Computed values

In the lab, Fe3Si (Fm-3m) shows a saturation moment per atom of 1.2 μB (saturation magnetization).
Task: estimate the PBEsol result for Fe$_{3}$Si (iron silicide) [I4/mmm].
Answer: magnetic moment 1.18 μB/atom